DFT results

r²SCAN+D4+SOC run on Cd₃Al₃Bi₃SeS₂ (space group Cm, No. 8) (remark: doubtful: it includes the strain energy of another functional's geometry) finished: formation energy = -0.41 eV/atom
AM05 run on Hf2WCu (space group P4/mmm), on the lattice of Ti2WCu finished: computed band gap = 0.00 eV
DFT-r2SCAN run on CuPd₂Sn (space group Fm3̄m, No. 225) (remark: without LO-TO splitting) finished: highest zone-center phonon = 177 cm-1
MACE-MPA-0 (machine-learned potential) run on Ta₂VSiC₄ (space group P3m1, No. 156), cell parameters taken from Ta₂NbSiC₄ finished: lowest optical phonon at the zone centre (negative if imaginary) = 46.82 cm⁻¹
HSE12s run on ScNb₂Mn₃ (space group P4/mmm, No. 123), at a pressure of 8 GPa (remark: doubtful: the cells may be in different spin or electronic states, so their differences needn't come from the stated change; without LO-TO splitting) finished: highest zone-center phonon = 250 cm-1
DFT-PBEsol run on K2NaLiS2 (space group P-4m2) finished: static dielectric constant = 10.0
AM05 run on ZrIrZnIn (space group F4̄3m, No. 216), under uniaxial strain of -1% in the [110] direction finished: density of states within about 0.2 eV of the Fermi level = 0.212 states/eV per atom, mean Fermi velocity = 2.622 10⁵ m/s
r²SCAN+D3(BJ) run on HfSnPtSe₆ (space group R3, No. 146), biaxially strained by -1.2% in the (0001) plane finished: volume = 24.5 Å³/atom
rVV10 run on PdSeO₃ (space group P2₁/m, No. 11), -2.4% biaxial strain parallel to (001), zero out-of-plane strain (remark: doubtful: it relaxed to a cell whose proportions differ from the given one's by over 8%; without LO-TO splitting) finished: highest zone-center phonon = 703 cm-1
DFT-r2SCAN run on TaPd (space group P4/nmm, No. 129) finished: volume = 16.4 Å³/atom
MS-B86bl run on TaTi₃Sb₂P₂ (space group P3m1, No. 156), cell parameters taken from ZrTi₃Sb₂P₂ finished: density of states within about 0.2 eV of the Fermi level = 0.429 states/eV per atom
DFT-PBEsol run on Pb₇S₃Se₄ (space group R3m, No. 160) finished: formation energy = -0.55 eV/atom
DFT-r2SCAN run on HfTa₂NbC₄ (space group P4/mmm, No. 123) finished: density of states within about 0.2 eV of the Fermi level = 0.299 states/eV per atom
PBEsol+DMFT run on CrMn₂Ni (space group Fm3̄m, No. 225), biaxially strained by +1.2% in the (001) plane finished: largest lasting moment of a d shell in the paramagnet = 1.846 μB, largest instantaneous moment of a d shell = 2.659 μB, mass enhancement of the quasiparticles = 3.235
MACE-MPA-0 (machine-learned potential) run on CsKAuSb (space group Ama2) finished: bulk modulus = 16 GPa
DFT-HSE06 run on MgInGaTe4 (space group I-4) finished: formation energy = -0.61 eV/atom
DFT-HSE06 run on Ti₂ZrNi₄Sb₄ (space group I4̄2m, No. 121), strained +1.5% in shear between [100] and [001] finished: computed smallest direct gap = 1.369 eV, energy relative to the unstrained cell = 0.872 meV/atom, shear stress = 0.996 GPa
DFT-r2SCAN run on W₆B₃C (space group Amm2, No. 38) finished: density = 16.67 g/cm³, mean distance to the nearest neighbour = 2.287 Å, lattice constant a = 3.095 Å, lattice constant b = 8.431 Å, lattice constant c = 8.760 Å, mean distance from the W site to its first shell of neighbours = 2.497 Å
SevenNet-l3i5 (machine-learned potential) run on γ-H₂CdO₂ finished: volume = 10.5 Å³/atom [observed: volume 9.85 Å³/atom (diffraction)]
DFT-HSE06 run on ordered Mg₀.₂₅Zn₀.₇₅Te (space group R3m, No. 160) finished: computed band gap = 2.23 eV [observed: Mg0.25Zn0.75Te (alloy, F-43m): band gap 2.4 eV (UV-vis-NIR transmittance)]
DFT-PBEsol run on Zr₂GaSb₃ (space group P4̄m2, No. 115) finished: elastic constant C33 = 197.9 GPa, elastic constant C44 = 66.39 GPa, Poisson's ratio (Hill average) = 0.216, longitudinal speed of sound in a polycrystal = 5.015 km/s, transverse speed of sound in a polycrystal = 3.017 km/s, elastic Debye temperature = 355.2 K
DFT-r2SCAN run on zinc-blende CdS (space group F-43m), +2% biaxial strain in the (111) plane (remark: without LO-TO splitting) finished: highest zone-center phonon = 221 cm-1 [observed: CdS (F-43m): highest zone-centre phonon 246 cm⁻¹ (film, 4.1 nm, 100 K, in situ resonant Raman)]
DFT-r2SCAN run on NaCa₂AlS₄ (space group I4̄2m, No. 121) finished: lowest optical phonon at the zone centre (negative if imaginary) = 91.38 cm⁻¹, mean electronic relative permittivity = 3.720, long-wavelength refractive index (mean over directions) = 1.929, birefringence (extraordinary less ordinary index) = -0.023
DFT-PBEsol run on AgZnGaSe₃ (space group Cm, No. 8) finished: volume = 23.7 Å³/atom